First-principles data

r2SCAN-L run on orthorhombic platinum monosilicide [Cmcm, orthorhombic] finished: cell volume per atom = 16.3 Å3/atom; vs measured: PtSi (Pnma): volume 14.95 Å³/atom (diffraction)
MACE-MPA-0 (machine-learned potential) run on hexagonal Mn₂Ge [P6₃/mmc, hexagonal] (remark: without LO-TO splitting) finished: highest Γ-point phonon frequency = 249 cm⁻¹
PBEsol run on orthorhombic SrCaSb₂O₄Cl₂ [Amm2, orthorhombic] finished: cell volume per atom = 17.6 Å3/atom
Stillinger-Weber (force field) run on orthorhombic CdHg₄Se₄Te [Imm2, orthorhombic] (remark: without LO-TO splitting) finished: highest Γ-point phonon frequency = 236 cm⁻¹
RPA@PBEsol run on tetragonal HfRh₂Cu [P4/mmm, tetragonal] (remark: doubtful: it includes the strain energy of another functional's geometry) finished: formation energy from the elements = -0.67 eV per atom
r2SCAN run on tetragonal Ba₅In [P4/mmm, tetragonal], under biaxial strain of -1.2% in the (100) plane finished: cell volume per atom = 56.2 Å3/atom
HSEsol+SOC run on orthorhombic V₂CSi [Pmn2₁, orthorhombic] finished: cell volume per atom = 11.0 Å3/atom
r2SCAN run on orthorhombic In₅N₂As₃ [Imm2, orthorhombic] (remark: without LO-TO splitting) finished: highest Γ-point phonon frequency = 535 cm⁻¹
r2SCAN+D4 run on monoclinic Ag₂Al₂S₃Te [C2, monoclinic] finished: computed VBM–CBM gap = 2.07 eV
PET-MAD-S 1.6 (machine-learned potential) run on trigonal ScInAlN₃ [P3m1, trigonal] finished: cell volume per atom = 10.7 Å3/atom
r2SCAN run on ilmenite-type magnesium metagermanate [R3̄, rhombohedral], [0001] axis strained uniaxially by -0.5% finished: ⟨ε⊥⟩ = 0.085 %
SCAN run on hexagonal TaAl [P6₃/mmc, hexagonal] finished: mean density of states in a window of roughly ±0.2 eV centred on EF = 0.449 states/eV per atom, avg. Fermi velocity vF = 6.126 10⁵ m/s
HSE12s run on hexagonal AlNi₂Cu₃ [P6/mmm, hexagonal] finished: G_VRH = 50.27 GPa, Hill Young's modulus EH = 133.9 GPa, elastic modulus C11 = 207.6 GPa, elastic modulus C12 = 121.2 GPa, elastic modulus C13 = 71.56 GPa, elastic modulus C33 = 246.8 GPa
PBEsol run on rhombohedral KLi₂Sb [R3̄m, rhombohedral] (remark: doubtful) finished: average high-frequency dielectric constant = 6.986, mean long-wavelength refractive index = 2.643
SCAN run on FeCo3B2 [Fmm2] finished: mean density of states in a window of roughly ±0.4 eV centred on EF = 0.529 states/eV per atom, spin polarization near EF = -55.21 %, largest on-site spin moment = 2.721 Bohr magnetons
HSE06 run on monoclinic scandium sesquioxide, uniaxial [001] strain of +1.5%, laterally clamped finished: computed VBM–CBM gap = 5.19 eV; vs measured: unstrained Sc2O3 (Ia-3): band gap 6.3 eV
PBEsol+SOC run on trigonal CoCu₂In₂ [P3m1, trigonal], 16 GPa finished: mean density of states in a window of roughly ±0.2 eV centred on EF = 0.657 states/eV per atom, largest on-site spin moment = 0.004 Bohr magnetons
HSE06 run on tetragonal LuNbSi [P4/nmm, tetragonal], fixed YNbSi cell finished: mean density of states in a window of roughly ±0.2 eV centred on EF = 0.869 states/eV per atom
HSE06 run on monoclinic Cu₂ZnSiS₂Te₂ [C2, monoclinic], under biaxial strain of -0.75% in the (001) plane finished: computed VBM–CBM gap = 1.80 eV
PBEsol run on cubic MgZrPtAg [F4̄3m, cubic] (remark: without LO-TO splitting) finished: highest Γ-point phonon frequency = 257 cm⁻¹
r2SCAN run on CsPbBr3 [R-3c] finished: cell volume per atom = 41.0 Å3/atom; vs measured: CsPbBr3 (Pnma): volume 39.83 Å³/atom (diffraction)
HSEsol run on orthorhombic CaCd₂PdPt [Cmcm, orthorhombic] finished: computed VBM–CBM gap = 0.00 eV
r2SCAN run on cubic Mg₃Sr [Fm3̄m, cubic] finished: mass density = 2.350 g cm⁻³, nearest-neighbor distance averaged over all atoms = 3.327 Å, a-axis length = 7.684 Å, mean distance between the strontium site and the 8 closest atoms = 3.327 Å
HSE06 run on NaGaIn2Cl6 [R-3] finished: cell volume per atom = 26.7 Å3/atom